Calculated properties

We ran HSEsol on BaSrSi2P4 [I-4, tetragonal] and found that its theoretical energy band gap is 1.5 eV.
When Cs2Mg2S3 [C2/m, monoclinic] is calculated with HSE06 hybrid DFT, the theoretical energy band gap is 3.5 eV.
We ran HSE06 hybrid DFT on Rb3SiH3S2 [I4cm, tetragonal] and found that its theoretical energy band gap is 4.1 eV.
When KPb5ScO12 [Cm, monoclinic] is calculated with HSE06 hybrid DFT, the theoretical energy band gap is 1.9 eV.
We ran r2SCAN meta-GGA on HoAuO2 [P63/mmc] (remark: 4f levels left out) and found that its theoretical energy band gap is 3.0 eV.
We ran G0W0@HSE06 with spin-orbit coupling on AlGeAsO6 [P42nm, tetragonal] (start: HSE06) and found that its theoretical energy band gap is 5.3 eV.
When CdGa2Se4 (I-4) is measured, the band gap is 2.43 eV (single crystal, photoelectric measurements). We ran HSE06 hybrid DFT on cadmium gallium selenide [Pc, monoclinic] and found that its theoretical energy band gap is 2.4 eV.
We ran HSE06 hybrid DFT on RbLaGeSeS3 [P21] and found that its theoretical energy band gap is 3.4 eV.
When Li3As4O12 [C2/m, monoclinic] is calculated with r2SCAN+rVV10, the theoretical energy band gap is 0.4 eV.
Measurements on LiBO2 (P21/c) find an optical gap of 7.56 eV (vacuum-UV transmission cutoff). We ran HSE06 hybrid DFT on LiBO2 [P3121] and found that its theoretical energy band gap is 9.6 eV.
When In4Se5S [I-4m2, tetragonal] is calculated with r2SCAN+rVV10, the theoretical energy band gap is 0.3 eV.
When Mg8AlSi7As16 [P-4, tetragonal] is calculated with r2SCAN meta-GGA, the theoretical energy band gap is 0.0 eV.